DFT results

orthorhombic PtNi₂ (space group Immm) | r2SCAN+rVV10 | calculated VBM–CBM gap 0.00 eV
cubic MgLa₃ (space group Pm3̄m) | DFT-PBEsol | calculated VBM–CBM gap 0.00 eV
beta-indium(II) selenide (space group P6₃/mmc), (0001)-plane biaxial strain: -1.5% | PBE+D3 | calculated VBM–CBM gap 0.52 eV; vs observed: InSe (P63/mmc): band gap = 1.34 eV (as the energy of the lowest free exciton, at 17 K, by optical absorption, on a single crystal)
MoSe₂ (molybdenum(IV) selenide), ultrathin sheet, in the NbSe₂ lattice | DFT-PBEsol | calculated VBM–CBM gap 0.96 eV
orthorhombic TlCl (thallium monochloride) (space group Cmcm), (100)-plane biaxial strain: -0.5% | HSE06@PBE | calculated VBM–CBM gap 2.87 eV; vs observed: unstrained TlCl (Pm-3m): band gap = 3.2 eV (single crystal, luminescence excitation spectra)
Na2S (space group P63/mmc) | DFT (LDA) | calculated VBM–CBM gap 1.43 eV
HfNb2N3 (space group Immm), on the lattice of HfZr2N3 | r2SCAN+rVV10 | calculated VBM–CBM gap 0.00 eV
Lu4Sb2O (space group I4/mmm) | LAK | calculated VBM–CBM gap 0.00 eV
orthorhombic RuIrO₄ (space group Cmmm), (100)-plane biaxial strain: -1.5% | DFT-PBEsol | calculated VBM–CBM gap 0.00 eV
PbGa5P4 (space group R3m) | DFT (LDA) | calculated VBM–CBM gap 0.00 eV
orthorhombic ordered Ge₀.₂₅Si₀.₇₅O₂ (space group Immm), [010] axis strained uniaxially by -3% | DFT (LDA) | calculated VBM–CBM gap 3.69 eV
ordered In₀.₇₅Ga₀.₂₅Te, ultrathin sheet, strained -3% along both in-plane axes | DFT-PBE | calculated VBM–CBM gap 1.39 eV
orthorhombic LiFeZr₂O₆ (space group Pmm2), pressure: 8 GPa | DFT-HSE06 | calculated VBM–CBM gap 1.61 eV
trigonal ordered GaTe₀.₅Se₀.₅ (space group P3̄m1) | r2SCAN+D3(BJ) | calculated VBM–CBM gap 0.61 eV; vs observed: GaTe0.5Se0.5 (alloy, monoclinic, C2/m): band gap = 1.8 eV (nanostructure, photoluminescence)
Al3B2P2As3 (space group R3m) | AM05 | calculated VBM–CBM gap 0.67 eV
rhombohedral ordered Hf₀.₂Zr₀.₈Se₂ (space group R3̄m) | DFT-HSE06 | calculated VBM–CBM gap 0.00 eV
α-tin(II) oxide, (001)-plane biaxial strain: -1.5% | PBE+D3 | calculated VBM–CBM gap 0.00 eV; vs observed: unstrained SnO (P4/nmm): band gap = 0.7 eV
rhombohedral AgLiNb₂O₆ (space group R3), in the NaLiNb₂O₆ lattice | PBEsol0 | calculated VBM–CBM gap 4.17 eV
monoclinic LaY₅Al₂O₁₂ (space group Cm), [001], [010] shear strain component = +2.25% | HSE06@PBE | calculated VBM–CBM gap 6.09 eV
cubic ReNiAs (space group F4̄3m) | DFT-PBE | calculated VBM–CBM gap 0.00 eV
WPI, ultrathin sheet, strained -3% along both in-plane axes | DFT (LDA) | calculated VBM–CBM gap 0.00 eV
monoclinic WPdGe₂ (space group P2₁) | revPBE | calculated VBM–CBM gap 0.00 eV
cubic MgZnAl₄O₈ (space group F4̄3m), +3.6% biaxial (001) strain at constant perpendicular cell length | HSE06@PBE | calculated VBM–CBM gap 5.48 eV
Hf₄Se₃S₃Te₂, ultrathin sheet | HSEsol | calculated VBM–CBM gap 0.00 eV
hexagonal PbCdS₂ (space group P6̄m2) | DFT-HSE06 | calculated VBM–CBM gap 0.00 eV
tetragonal NaAg₂SbTe₄ (space group I4̄2m) | DFT-PBEsol | calculated VBM–CBM gap 0.16 eV
VNb2GeSi5 (space group I4mm), at 6 GPa | DFT-r2SCAN | calculated VBM–CBM gap 0.00 eV
orthorhombic ordered Zr₀.₅Hf₀.₅O₂ (space group Cmmm), in the ZrGeO₄ lattice | GW (G0W0 from PBE) | calculated VBM–CBM gap 5.73 eV
rhombohedral ordered Sn₀.₁₂₅Ge₀.₆₂₅Si₀.₂₅ (space group R3m), pressure: 4.5 GPa | DFT-PBE (remark: doubtful: the gap is so narrow that the bands may be crossed or inverted) | calculated VBM–CBM gap 0.08 eV
trigonal LaYO₃ (lanthanum yttriate) (space group P3m1), (0001)-plane biaxial strain: +1% | GW (G0W0 from PBE) | calculated VBM–CBM gap 5.58 eV
Fe2AgCo (space group Cmmm) | DFT (LDA) | calculated VBM–CBM gap 0.00 eV
trigonal NbZr₂Al₃N₆ (space group P3m1) | DFT-PBE | calculated VBM–CBM gap 0.00 eV